DFT results

Formula & Space group & System & Functional & Remark & Result & expt. \\
\hline
Ti$_{2}$ZrBa$_{3}$O$_{9}$ & P$\bar{3}$m1, no. 164 & neutral zirconium-on-barium antisite (Zr$_{\mathrm{Ba}}$) (site 2 of 2), supercell size: 30 atoms & DFT-HSE06 & doubtful: the run may have ended in a false, metastable or unconverged electronic or spin state & calculated largest energy gap near the Fermi level 3.135 eV; total spin magnetic moment of the cell 0.500 Bohr magnetons; highest spin moment of any atom 0.144 Bohr magnetons & - \\
RuK$_{2}$Br$_{6}$ & C2/m, no. 12 & neutral missing bromine atom (v$_{\mathrm{Br}}$) (2-fold site), supercell size: 36 atoms & DFT-HSE06 & doubtful & calculated largest energy gap near the Fermi level 0.420 eV & - \\
GaIn$_{5}$P$_{6}$ & Cm, no. 8 & - & HISS & - & calculated largest energy gap near the Fermi level 1.811 eV; calculated gap between the highest occupied and lowest unoccupied levels 1.811 eV & - \\
CsScHgF6 & P312 & neutral Ne interstitial, 27-atom cell & DFT-r2SCAN & - & calculated largest energy gap near the Fermi level 4.049 eV; calculated gap between the highest occupied and lowest unoccupied levels 4.049 eV & - \\
ZnHgC$_{4}$N$_{4}$S$_{4}$ & P1, no. 1 & - & HISS & - & calculated largest energy gap near the Fermi level 4.125 eV; calculated gap between the highest occupied and lowest unoccupied levels 4.125 eV & - \\
In$_{5}$AgTe$_{8}$ & P$\bar{4}$2m, no. 111 & arsenic dopant on a tellurium site (As$_{\mathrm{Te}}$) (next to 3 In), on 1 of 16 sublattice sites & DSH & doubtful & calculated largest energy gap near the Fermi level 0.785 eV & undoped In5AgTe8 (P-42m): band gap = 1.11 eV (optical) \\
zircon-type ScVO4 & I41/amd & Te substituting for V, 1 in 8 & revPBE0 & - & calculated largest energy gap near the Fermi level 2.523 eV; calculated gap between the highest occupied and lowest unoccupied levels 2.434 eV; total spin magnetic moment of the cell 1 Bohr magnetons; highest spin moment of any atom 0.164 Bohr magnetons & undoped ScVO4 (I41/amd): optical gap = 3.49 eV (77 K, lowest band of the luminescence excitation spectrum) \\
MoWSSe$_{3}$ & P$\bar{6}$m2, no. 187 & chromium dopant on a molybdenum site (Cr$_{\mathrm{Mo}}$), on 1 of 6 sublattice sites & GFN1-xTB (tight binding) & doubtful: it relaxed to a cell whose proportions differ from the given one's by over 8% & calculated largest energy gap near the Fermi level 0.571 eV; calculated gap between the highest occupied and lowest unoccupied levels 0.571 eV & - \\
Mo$_{3}$S$_{3}$Se$_{2}$Te & P1, no. 1 & - & DFT-PBEsol & - & calculated largest energy gap near the Fermi level 0.788 eV; calculated gap between the highest occupied and lowest unoccupied levels 0.788 eV & - \\
In3Ga3Al2P8 & Pm & neutral In-on-Al antisite (site 2 of 2), 32-atom cell & DFT-HSE06 & - & calculated largest energy gap near the Fermi level 1.861 eV; calculated gap between the highest occupied and lowest unoccupied levels 1.861 eV & - \\
SnHfMg$_{4}$O$_{8}$ & F$\bar{4}$3m, no. 216 & neutral lithium interstitial defect (Li$_{\mathrm{i}}$), supercell size: 28 atoms & DFT-HSE06 & - & calculated largest energy gap near the Fermi level 3.488 eV; calculated gap between the highest occupied and lowest unoccupied levels 0.000 eV & - \\
rhombohedral perovskite CoLaO$_{3}$ & - & - & DD-RSH-CAM & - & calculated largest energy gap near the Fermi level 4.132 eV; calculated gap between the highest occupied and lowest unoccupied levels 4.132 eV & band gap = 0.3 eV (at an unstated temperature, by optical conductivity) \\
H$_{2}$InAsO$_{5}$ & P$\bar{1}$, no. 2 & - & r²SCAN+D3(BJ) & - & calculated largest energy gap near the Fermi level 3.200 eV; calculated gap between the highest occupied and lowest unoccupied levels 3.200 eV & - \\
Y2Si2O7 & P21/m & B substituting for Si (site 1 of 2), 1 in 8 & DFT-HSE06 & - & calculated largest energy gap near the Fermi level 4.411 eV; calculated gap between the highest occupied and lowest unoccupied levels 2.522 eV; total spin magnetic moment of the cell 1 Bohr magnetons; highest spin moment of any atom 0.388 Bohr magnetons & - \\
wurtzite CdS & P6$_{3}$mc, no. 186 & rhenium dopant on a cadmium site (Re$_{\mathrm{Cd}}$), on 1 of 18 sublattice sites & DFT-HSE06 & - & calculated largest energy gap near the Fermi level 1.402 eV; calculated gap between the highest occupied and lowest unoccupied levels 0.000 eV & undoped CdS (P63mc): band gap = 2.58 eV (at 1.3 K) \\
Cd$_{3}$Mg$_{3}$S$_{2}$Te$_{4}$ & P1, no. 1 & phosphorus dopant on a sulfur site (P$_{\mathrm{S}}$) (next to 2 Cd and 2 Mg), on 1 of 6 sublattice sites & HSEsol & - & calculated largest energy gap near the Fermi level 1.009 eV; calculated gap between the highest occupied and lowest unoccupied levels 0.628 eV; total spin magnetic moment of the cell 1 Bohr magnetons; highest spin moment of any atom 0.289 Bohr magnetons & - \\